First-principles data

crystal; space group; case; functional; remark; result; observed
trigonal ordered WS1.75Se0.25; P3m1; under biaxial strain of +1.6% in the (0001) plane; PET-OMat-S+D3(BJ) (machine-learned potential); -; mean atomic volume 18.4 Å³/atom; -
RhRu2Ag; P3m1; -; PW91; -; formation enthalpy 0.15 eV/atom; -
hexagonal WP; P63/mmc; 10 GPa; WC; -; calculated bandgap energy 0.00 eV; WP (B31, Pnma) at ambient pressure: band gap 0 eV (a metal, no gap)
cubic Tb3Ni6Al2; Im-3m; -; DFT (PBE); -; length of lattice vector a 8.921 Å; -
wurtzite AlAs; -; -; DFT-LDA; -; average electron effective mass 0.29 m0; AlAs (F-43m): electron mass 0.71 m_e (density-of-states, X minimum)
cubic MoO2; Fm-3m; -; hybrid DFT (HSE06); -; calculated bandgap energy 2.62 eV; -
cubic ordered In0.75Ga0.25P; P-43m; -; DFT (PBEsol); -; "ρ_calc 4.659 g/cc; avg. NN distance rNN 2.443 Å; length of lattice vector a 5.767 Å; average distance from the In site to its 4 nearest neighbors 2.536 Å"; -
Ti2TaVSi4; Pmm2; -; DFT-LDA; -; density of states within about 0.2 eV of the Fermi energy 0.538 states/eV per atom; -
trigonal TiSn2S3Se3; P3m1; -; rev-vdW-DF2; -; formation enthalpy -0.68 eV/atom; -
cubic MnAuNiGe; F-43m; -; DFT (PBEsol); -; formation enthalpy 0.05 eV/atom; -
tetragonal TaIrAl2; I-4m2; -; MACE-MPA-0 (machine-learned potential); -; mean atomic volume 15.3 Å³/atom; -
CsW2O6; Fd-3m; -3% biaxial strain in the (001) plane; DFT (PBEsol); -; "density of states within about 0.4 eV of the Fermi energy 0.496 states/eV per atom; strain energy 23.08 meV per atom; ⟨σ∥⟩ (tension positive) -7.992 GPa"; -
cubic Mg2Ge; -; -; MACE-MPA-0 (machine-learned potential); -; "polycrystalline longitudinal elastic wave velocity vl 5.573 km/s; transverse wave speed cT in a polycrystalline solid 3.291 km/s; Debye temperature from elastic wave velocities 389.2 K"; Debye temperature 492 K (single crystal, from elastic constants)
cubic Hf3NbN4; Pm-3m; -; PET-OMat-S (machine-learned potential); -; mean atomic volume 11.5 Å³/atom; -
hexagonal Fe7Sn4; P-6m2; -; DFT (PBE); -; magnetization M 1.40 μ_B/atom; -
orthorhombic PbZrO3; Pnma; -; DFT (PBEsol); doubtful: it includes the strain energy of another functional's geometry; relative total energy (Amm2 phase taken as zero) -6.46 meV per atom; -
monoclinic ZnSiO3; Cm; -1% [001] uniaxial strain; rigid-ion Morse (force field); -; mean atomic volume 10.0 Å³/atom; unstrained ZnSiO3 (C2/c): volume 11.05 Å³/atom (diffraction)
trigonal GaAlB2N4; P3m1; -; r²SCAN+rVV10; -; calculated direct band gap 1.070 eV; -
rhombohedral ordered Ge1.5Si1.5N4; R3; under biaxial strain of -1.2% in the (10-10) plane; HSE06@PBE; -; calculated direct band gap 4.558 eV; -
tetragonal ordered In0.5Ga0.5N; P-4m2; +2% [100] uniaxial strain; PET-OMat-S (machine-learned potential); -; mean atomic volume 13.9 Å³/atom; -
NbSeTe; -; 2D slab, at the lattice parameters of ReSeTe; DFT (PBE); -; density of states within about 0.2 eV of the Fermi energy 0.675 states/eV per atom; -
orthorhombic AlB7N8; Cmm2; under uniaxial strain of -3% in the [001] direction, other dimensions fixed; GFN1-xTB (tight binding); doubtful; hole effective mass (harmonic mean over directions) 0.989 m0; -
TiBr2; -; 2D slab, uniaxially strained by +2.4% along a shortest lattice vector; DFT (r2SCAN); -; calculated bandgap energy 0.22 eV; -
tetragonal Ni3Cu2Al5; P4/mmm; +1.5% [110] uniaxial strain; PET-OMat-S (machine-learned potential); -; "strain energy 1.389 meV per atom; longitudinal stress in uniaxial tension (+) or compression (−) 2.378 GPa"; -
rhombohedral ZnIn5; R32; under biaxial strain of +1% in the (0001) plane; optB88-vdW; -; mean atomic volume 26.9 Å³/atom; -
antiperovskite Ni3ZnN; -; -; rSCAN; -; density of states within about 0.2 eV of the Fermi energy 0.613 states/eV per atom; -
quartz (SiO2); P3221; -; rigid-ion Morse (force field); -; relative total energy (Cmce phase taken as zero) -97.45 meV per atom; -
orthorhombic Cs2PtH3F3; Fmm2; -; DFT (r2SCAN); -; calculated bandgap energy 3.02 eV; -
BaSrHfTiO6; P42/mmc; on the lattice of BaSrHfZrO6; DFT (PBEsol); -; "avg. NN distance rNN 2.216 Å; average distance from the Ti site to its 6 nearest neighbors 2.035 Å"; -
SnO2; -; 2D slab; DFT-LDA; -; conduction band minimum below the vacuum level 5.85 eV; -
cubic Fe3ScC; Pm-3m; at the lattice parameters of Fe3AlC; MACE-MPA-0 (machine-learned potential); -; B0 230 GPa; -
monoclinic ordered Hf0.5Zr0.5Se2; Pc; -; DFT (PBE); -; "length of lattice vector a 6.418 Å; lattice parameter b 6.722 Å; unit cell dimension c 6.483 Å; ρ_calc 6.954 g/cc; avg. NN distance rNN 2.657 Å; conventional-cell β 90.46 °"; -